First-principles data

Formula & Space group & Case & Method & Volume [Å^3/atom] & measured \\
\hline
palladium & I4/mmm, tetragonal & - & r2SCAN & 15.1 & Pd (Fm-3m): volume = 14.75 Å³/atom (diffraction) \\
PtIn2 & Fm-3m, cubic & - & SCAN & 21.2 & volume = 21.37 Å³/atom (diffraction) \\
ordered Ga0.5Al1.5BAs3 & Cm, monoclinic & - & PBE & 20.1 & - \\
Ru3Pd2Ge2Si3 & Cmmm, orthorhombic & 1.5 GPa & r2SCAN & 13.4 & - \\
ordered In0.25Ga0.75N & Cm, monoclinic & -3% biaxial strain parallel to (100) & LDA & 11.5 & - \\
InBNP & P3m1, trigonal & - & LDA & 13.2 & - \\
ordered Sn0.5Si0.5C & R3m, rhombohedral & - & PET-OMat-S (machine-learned potential) & 13.4 & - \\
Li2MnTa3O8 & R3m, rhombohedral & +3% axial strain in the [0001] direction & SevenNet-l3i5 (machine-learned potential) & 12.1 & - \\
ScPb2NbO6 & Pmm2, orthorhombic & -0.8% axial strain in the [010] direction & r2SCAN & 13.9 & - \\
boron subphosphide & R-3m, rhombohedral & -2% biaxial strain parallel to (10-10) & PBEsol & 8.4 & - \\
CdI2-type tin diselenide & - & +0.5% axial strain in the [11-20] direction & PBE+D3 & 26.9 & unstrained SnSe2 (P-3m1): volume = 25.74 Å³/atom (diffraction) \\
WC-type molybdenum phosphide & - & -2% axial strain in the [11-20] direction & LDA & 13.8 & unstrained MoP (P-6m2): volume = 14.35 Å³/atom (diffraction) \\
ZrTa5C6 & P-3m1, trigonal & +2% axial strain in the [11-20] direction & r2SCAN & 11.5 & - \\
SnSSe & P-3m1, trigonal & -2.4% biaxial strain parallel to (0001) & LDA & 22.5 & - \\
Li2Co3SbO8 & R-3m & - & PET-OMat-S (machine-learned potential) & 10.0 & - \\
cesium telluride & Fm-3m, cubic & - & r2SCAN+rVV10 & 58.3 & - \\